First-principles data

ZnCd3Se2Te2 (space group #35) was studied in DFT-PBE, where its electron band mass equals 0.05 m₀.

A (0001) film of diindium trioxide (~10 Å thick, outermost In replaced by Y) was studied in DFT-PBE, where its calculated minimum vertical band gap equals 2.117 eV.

Sn2GeZnO4 (space group #6) was studied in SevenNet-0 (machine-learned potential) (remark: doubtful: it includes the strain energy of another functional's geometry), where its E_f equals -1.22 eV per atom.

CuAg (space group #129) was studied in DFT-r2SCAN, where its atomic volume equals 14.4 A^3/atom.

Within DFT-PBEsol, tetratin triphosphide (space group #166) (remark: doubtful) is found to have a density of states within about 0.4 eV of the Fermi energy of 0.322 states/eV per atom.

Within HSE06@PBE, the (001) surface plane of B1 zinc monoxide (film thickness 4.3 Å) is found to have a calculated electronic band gap of 2.50 eV. Experimentally, bulk ZnO (phase not stated) has a band gap of 3.2 eV (probably optical gap).

A sheet of YLaGeI2 (space group #160) (layer count 2) was studied in r2SCAN+rVV10 (remark: doubtful), where its ionization energy equals 5.00 eV.

wurtzite boron monophosphide was studied in DFT-r2SCAN, where its atomic volume equals 11.7 A^3/atom. Experimentally, BP (F-43m) has a volume of 11.77 Å³/atom (diffraction).

A (100) film of VO2 (about 9 Å thick, with S for the outermost O) was studied in DFT-PBEsol, where its magnetic moment equals 0.31 μB per atom.

Within DFT (LDA), a neutral O interstitial in Li2TaNbO6 (space group R3) (40-atom cell, from the pure elements) (remark: doubtful: it includes the strain energy of another functional's geometry) is found to have a formation energy E_f of 0.77 eV.

The (11-20) surface of MgCdSe2 (space group P3m1) (8.6 Å film) was studied in HSE06@PBE, where its electron affinity equals 3.81 eV.

Within DFT-PBE, the (100) surface of CaMoS2Cl (space group I-4m2) (7.6 Å film) (remark: doubtful: it includes the strain energy of another functional's geometry) is found to have a surface energy per unit area of 0.24 J m-2.

Within DFT-r2SCAN, the (100) surface of TiWO4 (space group I-4m2) (3.9 Å film) is found to have a surface energy per unit area of 0.89 J m-2.

The (010) surface of TiPdSi2 (space group Pmc21) (4.8 Å film) was studied in DFT-PBEsol, where its electron affinity equals 4.57 eV.

Within DFT-PBEsol, NiCo2Si6 (space group #164) is found to have a unit cell dimension a of 3.759 Å, a unit-cell edge length c of 9.266 Å, a density ρ of 5.054 g/cc, an average distance from each atom to its closest neighbor of 2.285 Å and a shortest nearest-neighbor distance of 2.266 Å.

Sr-site K in Nb2SrBaO6 (space group #225) (sublattice concentration 1/4) was studied in PET-OMat-S (machine-learned potential), where its substitution energy E_sub equals 0.85 eV.

Within DFT-r2SCAN, the (10-10) surface of dhcp K (space group P63/mmc) (16.3 Å film) (remark: doubtful: it includes the strain energy of another functional's geometry) is found to have a surface energy per unit area of 0.12 J m-2. Measurements on K (bcc, Im-3m) find a mean surface energy of 0.149 J/m².

Within DFT-PBEsol, LiNbO3-type MgTiO3 (space group R3c) is found to have an average electronic part of the relative permittivity of 5.157, a static refractive index n(0) averaged over directions of 2.271 and a birefringence n∥ − n⊥ relative to the optic axis of -0.109. Experimentally, MgTiO3 (geikielite (hexagonal), R-3) has a refractive index of 2.19 (mean index).

Within DFT-PBE, C-site P (next to 3 Si and 1 Ta) in TaSiC2 (space group #186) (sublattice concentration 1/16) is found to have a unit cell dimension a of 3.237 Å, a unit-cell edge length c of 11.28 Å, a doped-site bond distance d_avg, averaged over the 4 nearest neighbours of 2.271 Å and a relative change in volume per atom of 2.881 %.

A (110) film of HfC (about 14 Å thick, with Nb for the outermost Hf) was studied in DFT (LDA), where its calculated electronic band gap equals 0.00 eV.

A neutral Ru-on-Ir antisite defect (next to 7 Al and 1 Ru) in Al4Ir2Ru2Mo (space group #156) (cell size N_atoms = 36) was studied in DFT (LDA), where its density of states within about 0.4 eV of the Fermi energy equals 0.747 states/eV per atom.

Within PET-OMAD-S (machine-learned potential), SnPdAg2 (space group #59) is found to have a lowest zone-centre optic mode frequency (negative when imaginary) of 54.72 cm-1.

quartz-type germanium(IV) oxide was studied in DFT-r2SCAN, where its E_f equals -1.75 eV per atom. Experiment gives GeO2 (P3121) a formation enthalpy of -551 kJ/mol, or -1.904 eV/atom (hexagonal, 298 K).

The (11-20) surface plane of GaIn2PAs2 (space group #156) (film thickness 6.2 Å) was studied in DFT-HSE06, where its electron affinity equals 4.44 eV.